r2SCAN+rVV10 gives CuGa<sub>11</sub>Se<sub>30</sub> (P1, no. 1) a modulus of elasticity in shear of 13 GPa and a Young's modulus of 33 GPa. r²SCAN gives Zn<sub>5</sub>TeSe<sub>4</sub> (I-4m2, no. 119) a V/N of 23.8 Å³/atom. RPA on RPBE's orbitals, for r2SCAN+rVV10's lowest face predicts that Mg<sub>4</sub>Pt<sub>2</sub>AlSi (P-6m2, no. 187) has a surface energy γ (RPA) of 1.06 J/m². r2SCAN+rVV10 predicts that Cu<sub>2</sub>HgSe<sub>3</sub> (Cc, no. 9) has a magnetic moment of 0.00 Bohr magnetons per atom. r2SCAN+rVV10 predicts that NiIn<sub>31</sub>Te<sub>16</sub>S<sub>32</sub> (Cm, no. 8) has a bulk elastic modulus of 20 GPa. r2SCANh gives HgCdO<sub>2</sub> (C2/m, no. 12) a computed direct band gap of 1.80 eV, a computed band-gap energy (incl. SOC) of 1.82 eV, a calculated density of 8.95 g/cm^3 and an energy above the convex hull of competing phases of -17 meV per atom. r²SCAN gives β-AgVO3 (Cm) a modulus of elasticity in shear of 18 GPa and a Young's modulus of 50 GPa. r²SCAN gives LuBiO<sub>4</sub> (P2/c, no. 13) a magnetic moment of 0.00 Bohr magnetons per atom. r²SCAN gives SrNiAl<sub>4</sub> (Pmma, no. 51) a modulus of elasticity in shear of 50 GPa and a Young's modulus of 117 GPa. r2SCAN+rVV10 predicts that a (0001) slab of BiGeTe<sub>3</sub> (R-3, no. 148) (against: InP) has an ionization potential (semilocal DFT) of 5.01 eV and an electron affinity (semilocal DFT) of 4.38 eV. r2SCAN+rVV10 gives a (10-10) slab of LiCaGaF<sub>6</sub> (P-31c, no. 163) (remark: about 0.5 eV more on a face of like energy) an electron affinity (semilocal DFT) of 2.11 eV and an ionization potential (semilocal DFT) of 9.78 eV. r²SCAN predicts that a neutral Cu vacancy in Cu4CdP10 (R3m) (Cu-rich) has an E<sub>f</sub> of 1.54 eV. r2SCAN+U, scaled to measurement gives CaY<sub>2</sub>S<sub>2</sub>F<sub>4</sub> (I4/mmm, no. 139) a Mn²⁺ emission energy (r2SCAN+U) of 2.48 eV. r²SCAN gives a (0001) slab of BaPdTeO<sub>6</sub> (P312, no. 149) an ionization potential (IP) of 3.62 eV. r²SCAN gives Ba<sub>3</sub>Ga<sub>2</sub>N<sub>4</sub> (Pnna, no. 52) a formation energy of -0.72 eV atom⁻¹. r2SCAN+rVV10 gives a (111) slab of Y<sub>6</sub>Al<sub>2</sub>N (Fm-3m, no. 225) a surface energy γ of 1.24 J/m². r²SCAN predicts that LaZnAl (C2/m, no. 12) has a modulus of elasticity in shear of 40 GPa and a Young's modulus of 97 GPa. r²SCAN gives Ni<sub>4</sub>Cu<sub>4</sub>Zn (I4/mmm, no. 139) a computed energy gap of 0.00 eV. r²SCAN gives a (010) slab of NiCu<sub>4</sub>Al<sub>5</sub> (C2/m, no. 12) (spin-unpolarized) a vacuum work function of 4.77 eV. r²SCAN predicts that a (110) slab of BaZn<sub>12</sub> (I4/mmm, no. 139) (remark: on the BaZn2 side of (110), O nearest to Ba, H to Zn) has an activation barrier E<sub>a</sub> for H<sub>2</sub>O(ads) dissociation calculated with the r2SCAN functional of 0.70 eV and a DFT-r2SCAN transition-state energy for bond cleavage in H<sub>2</sub>O of -0.059 eV. r²SCAN predicts that a (111) slab of ZrZn<sub>2</sub>In (P4/mmm, no. 123) has a surface energy γ of 1.46 J/m². r²SCAN predicts that a (001) slab of LaMgNi<sub>2</sub> (Pnma, no. 62) (spin-unpolarized) has a vacuum work function of 3.26 eV. Measurements on CuCrO2 (R-3m) find a volume of 10.91 Å³/atom (diffraction). r2SCAN+U, at 300 K with vibrations predicts that mcconnellite (CuCrO<sub>2</sub>) has a V(300 K) from r2SCAN+U including phonons of 11.03 Å³/atom. r²SCAN gives a (111) slab of IrGe<sub>2</sub> (Fm-3m, no. 225) (remark: on (111), O next to Ge, H to Ir) an activation barrier E<sub>a</sub> for H<sub>2</sub>O(ads) dissociation calculated with the r2SCAN functional of 0.83 eV, a DFT-r2SCAN reaction barrier for H<sub>2</sub>O dissociation starting from the free molecule and clean surface of 0.67 eV, an E<sub>ads</sub>(dissociated H<sub>2</sub>O, adjacent fragments, r2SCAN) of -0.24 eV and a DFT-r2SCAN transition-state energy for bond cleavage in H<sub>2</sub>O of 0.668 eV. Boltzmann equation in the hybrid HSE06 predicts that GeSi<sub>7</sub> (P-43m, no. 215) (temperature: 300) has an average κ<sub>L</sub> at 300 K (HSE06, BTE) of 70.88 W/mK, a lowest directional lattice thermal conductivity at 300 K from the Boltzmann transport equation with HSE06 of 70.88 W/mK, an anisotropy factor κ<sub>lat</sub>(max)/κ<sub>lat</sub>(min) at T = 300 K from the BTE with the HSE06 hybrid functional of 1.00, a phonon ⟨Γ/ω⟩ at 300 K (HSE06, BTE) of 0.30 % and a wave-like tunneling fraction of κ<sub>L</sub> at 300 K from the Boltzmann transport equation with HSE06 of 0.34 %. r²SCAN predicts that C at an interstitial site (C<sub>i</sub>) in MnFe<sub>5</sub> (Amm2, no. 38) has a binding energy (BE) of one additional C atom of -0.19 eV, a ΔV<sub>rel</sub>(C_i) of 3.9 Å3 and a change in total cell magnetisation on addition of one carbon atom of -2 Bohr magnetons. r²SCAN predicts that a (110) slab of Cu<sub>2</sub>HfIn (Fm-3m, no. 225) has a meta-GGA (r2SCAN) adsorption energy for *F of -2.262 eV. r²SCAN predicts that a (110) slab of inverse spinel Zn<sub>2</sub>SnO<sub>4</sub> (Imma, no. 74) (remark: may be polar) has a surface energy γ of 1.56 J/m². HSE predicts that BaCu2O2 (I41/amd) has a computed direct band gap of 2.58 eV. r2SCAN+DMFT at 600 K with a fixed double counting, paramagnetic predicts that Fe<sub>7</sub>Ni<sub>5</sub> (Cmmm, no. 65) (double counting: fixed, kelvin: 600) has a paramagnetic DMFT band gap of 0.0 eV. PBEsol+U+V predicts that BaDy<sub>2</sub>MnO<sub>5</sub> (Pnma, no. 62) (element: Mn) has a mean Hubbard parameter U from linear-response calculations of 6.64 eV, a mean linear-response V (metal–ligand) of 0.74 eV and a d character of the VBM (PBEsol+U+V) of 27 %. r2SCAN+rVV10 predicts that Zr3Al2 (P42/mnm) has a V/N of 20.3 Å³/atom.